Experimentally, unstrained InP (F-43m) has an electron mass of 0.077 m_e (conductivity).
Q: What does PBE+D4 give for zinc blende InP (+1% isotropic strain within the (001) plane)?
A: The electron effective mass m* is 0.05 m0.

Q: What does PET-OMat-S (machine-learned potential) give for a sheet of Sn2STe (+2% biaxial strain in its plane)?
A: The lowest ω_opt(Γ) (< 0 if imaginary) is -109.4 cm^-1.

Task: estimate the DFT (LDA) result for cubic PtHfGe in F-43m, No. 216 (same cell size and shape as TiPtGe).
Answer: theoretical bandgap 1.4 eV

Task: estimate the HSE06@PBE result for trigonal Pb3BrI5 in P3m1, No. 156.
Answer: theoretical bandgap 2.8 eV

Q: What does DFT-PBEsol give for orthorhombic ordered PbTe0.5S0.5 in Fmmm, No. 69 (4 GPa)?
A: The cell parameter a is 7.478 Å, the b-axis lattice constant is 10.78 Å, the cell parameter along the c axis is 10.09 Å, the theoretical density is 9.380 g/cm3, the average nearest-neighbour interatomic distance is 3.006 Å and the mean first-shell distance at the Pb site is 3.074 Å.

Q: What does MS2 give for hexagonal AlP in P-6m2, No. 187 (remark: doubtful: it includes the strain energy of another functional's geometry)?
A: The relative energy vs. the wurtzite polymorph is 610.8 meV atom⁻¹.

Task: estimate the DFT-r2SCAN result for orthorhombic In2ScY3N6 in Pmmm, No. 47.
Answer: average volume per atom 14 Å3/atom

Q: What does DFT (LDA) give for SnC in R-3m?
A: The average volume per atom is 16 Å3/atom.

Q: What does PET-MAD-S 1.6 (machine-learned potential) give for cubic PtHfSi in F-43m, No. 216 (remark: without LO-TO splitting)?
A: The maximum zone-center phonon frequency (no LO-TO splitting) is 280 cm^-1.

Task: estimate the PET-OMAD-S (machine-learned potential) result for trigonal PbIn2GeO4 in P-3m1, No. 164 (4 GPa).
Answer: average volume per atom 15 Å3/atom

When SrF2 (Fm-3m) at ambient pressure is measured, the volume is 16.26 Å³/atom (diffraction).
Q: What does DFT-r2SCAN give for cubic SrF2 (2 GPa)?
A: The average volume per atom is 16 Å3/atom.

Q: What does GW (G0W0@PBEsol) give for rhombohedral ordered AlP0.5Sb0.5 in R3m, No. 160?
A: The theoretical minimum vertical band gap is 1.131 eV.

Task: estimate the DFT-r2SCAN result for rhombohedral Al4C3 in R-3m, No. 166 ((0001) in-plane biaxial strain of +3%, no out-of-plane cell relaxation) (remark: doubtful).
Answer: electron effective mass m* 0.33 m0

Task: estimate the DFT-r2SCAN result for monoclinic ordered YSc0.5In1.5N3 in C2, No. 5 (under uniaxial strain of +0.8% in the [001] direction).
Answer: cell parameter a 5.825 Å, b-axis lattice constant 9.902 Å, cell parameter along the c axis 5.868 Å, theoretical density 6.816 g/cm3, average nearest-neighbour interatomic distance 2.315 Å and distance from nitrogen to the closest atom in its first coordination shell 2.281 Å

In experiments on Ga2O3 (C2/m), the band gap is 4.9 eV (bulk).
Q: What does HSE06@PBE give for Ga2O3 in Ia-3?
A: The theoretical bandgap is 3.7 eV.

When unstrained GeSe (orthorhombic, Pnma) is measured, the band gap is 1.1 eV (indirect).
Q: What does HSE06@PBE give for orthorhombic GeSe (-0.8% isotropic strain within the (100) plane)?
A: The theoretical bandgap is 0.9 eV.

Task: estimate the DFT-PBEsol result for tetragonal In2AsAlN4 in I-4, No. 82.
Answer: theoretical bandgap 0.3 eV

Task: estimate the vdW-DF2 result for Co5Cu in P-62m (+3.6% uniaxial strain along [1-100], other dimensions held).
Answer: magnetization M 1.3 Bohr magnetons per atom

Q: What does DFT-PBEsol give for trigonal Sn2CuAu in P-3m1, No. 164 (under uniaxial strain of +2.4% in the [0001] direction)?
A: The average volume per atom is 20 Å3/atom.

Task: estimate the DFT (LDA) result for Cd2ZnN2 in I4/mmm.
Answer: D(E) averaged from about 0.2 eV below to about 0.2 eV above EF 0.097 states/eV per atom

Measurements on unstrained BaO (NaCl type, Fm-3m) find a smallest direct gap of 3.98 eV (single crystal, 2 K, direct gap at X point).
Task: estimate the HSE06@PBE result for cubic BaO in Fm-3m, No. 225 (same cell size and shape as SrO).
Answer: theoretical minimum vertical band gap 2.548 eV

Task: estimate the DFT-PBE result for Cs3SbAsBr9 in P3m1 (on the lattice of Cs3SbAsI9).
Answer: electron effective mass m* 0.69 m0

Task: estimate the PBE+U result for Eu2Y2Rh9Ge5 in R-3m.
Answer: largest local magnetic moment (spin contribution) 6.710 μ_B

Task: estimate the rigid-ion Morse (force field) result for orthorhombic ordered Sn0.5Si0.5O2 in Cmmm, No. 65 (remark: without LO-TO splitting).
Answer: maximum zone-center phonon frequency (no LO-TO splitting) 939 cm^-1

Task: estimate the DFT-PBE result for rhombohedral Fe3AsO7 in R3m, No. 160.
Answer: largest local magnetic moment (spin contribution) 4.023 μ_B

Q: What does DFT-PBE give for orthorhombic Au2CsBr3 in Cmcm, No. 63?
A: The heat of formation is -0.7 eV/atom.

Experimentally, SnSe2 (P-3m1) has a band gap of 1.23 eV (piezoreflectance and absorption).
Q: What does DFT-PBE give for CdI2-type SnSe2?
A: The theoretical bandgap is 0.3 eV.

Q: What does MACE-MPA-0 (machine-learned potential) give for rhombohedral BiAuAsCl in R3m, No. 160 (remark: doubtful: it relaxed to a cell whose proportions differ from the given one's by over 8%)?
A: The K0 is 21 GPa.

Task: estimate the DFT (LDA) result for soda niter (NaNO3).
Answer: electron effective mass m* 2.40 m0

Q: What does DFT-PBEsol give for monoclinic PdSb2 in C2/c, No. 15 (-1.2% isotropic strain within the (001) plane)?
A: The energy difference ΔE with respect to the unstrained lattice is 2.420 meV atom⁻¹ and the average in-plane stress (tensile positive) is -1.315 GPa.

As measured, unstrained CrLaGe3 (P63/mmc) has a = 6.198, c = 5.765 Å (polycrystal, 295 K, powder X-ray diffraction).
Task: estimate the DFT-PBE result for hexagonal CrLaGe3 in P6_3/mmc, No. 194 (+1.5% isotropic strain within the (11-20) plane).
Answer: cell parameter a 6.269 Å, cell parameter along the c axis 5.845 Å, theoretical density 6.902 g/cm3, average nearest-neighbour interatomic distance 2.643 Å, distance from germanium to the closest atom in its first coordination shell 2.524 Å and d_max from Ge to its first coordination shell 2.663 Å

Q: What does B3LYP give for tetragonal Sb2OSe2 in P4/nmm, No. 129 (remark: doubtful: the step to a band edge, which was taken from another method's bands, may not hold here)?
A: The theoretical minimum vertical band gap is 0.614 eV.